With HSE06@PBE, we obtain for ordered AlSe0.5S0.5 [P-6m2] (+1.5% biaxial strain in the (0001) plane) a calculated smallest direct gap of 2.904 eV. With HSE06@PBE, we obtain for a freestanding sheet of InSbSTe2 a calculated smallest direct gap of 1.015 eV. With HSE06@PBE, we obtain for 4H-carborundum [P63mc] (+2.4% biaxial strain in the (0001) plane) a calculated smallest direct gap of 4.300 eV. As measured, unstrained SiC (cubic, F-43m) has a smallest direct gap of 6.0 eV (300 K). Calculations on ScGa2AlN4 [Pm] (+2% uniaxial strain along [010]) with hybrid DFT (HSE06) yield a calculated smallest direct gap of 3.820 eV. Calculations on diamond cubic Si [Fd-3m] with DFT (r2SCAN) yield a calculated smallest direct gap of 2.756 eV. In experiments on it, the smallest direct gap is 3.5 eV (single crystal, approximate). Calculations on ordered Sn0.75Si0.25O2 [Cmmm] (+1% biaxial strain in the (100) plane) with PBE+D3(BJ) yield a calculated smallest direct gap of 0.571 eV. With r²SCANh, we obtain for chalcopyrite-type zinc tin antimonide (at 2 GPa) a calculated smallest direct gap of 0.808 eV. As measured, ZnSnSb2 (chalcopyrite, I-42d) at ambient pressure has a band gap of 0.4 eV (298 K). With PBE0@PBE, we obtain for cubic Sr2CaWO6 a calculated smallest direct gap of 5.377 eV. As measured, Sr2CaWO6 (double perovskite, P21/c) has a band gap of 3.51 eV (powder, optical gap quoted from earlier work). With hybrid DFT (HSE06), we obtain for cubic strontium titanium oxide (+1% uniaxial strain along [110]) a calculated smallest direct gap of 3.656 eV. Measurements on unstrained SrTiO3 (Pm-3m) find a smallest direct gap of 3.74 eV (photoelectrolysis quantum efficiency). With hybrid DFT (HSE06), we obtain for Mg2AsI [R3m] (on the lattice of Mg2AsBr) a calculated smallest direct gap of 1.757 eV. With HSE06@PBE, we obtain for TlAg3Se2 [C2/m] (-2.4% biaxial strain in the (001) plane) a calculated smallest direct gap of 1.161 eV. Calculations on TaMo2ReS8 [Pmm2] (-1% biaxial strain in the (010) plane) with PBE+D3(BJ) yield a calculated smallest direct gap of 1.383 eV. With DFT (PBEsol), we obtain for ScNbO4 [Cmmm] a calculated smallest direct gap of 2.020 eV. When ScNbO4 (P2/c) is measured, the optical gap is 4.8 eV (from a fit with excitons, not a Tauc plot, at room temperature, by diffuse reflectance, on a powder). With HSE06@PBE, we obtain for ordered Cd0.25Zn0.75O [Amm2] (+1% biaxial strain in the (001) plane) a calculated smallest direct gap of 1.752 eV. In experiments on Cd0.25Zn0.75O (alloy, P63mc), the band gap is 2.46 eV (film, near-band-edge luminescence). Calculations on KNbO3 (potassium niobium oxide) [Pm-3m] with DFT (PBE) yield a calculated smallest direct gap of 2.110 eV. Calculations on a sheet of WMoSe4 (+1.5% uniaxial strain in its plane, at right angles to a shortest lattice vector) with HSEsol yield a calculated smallest direct gap of 1.922 eV.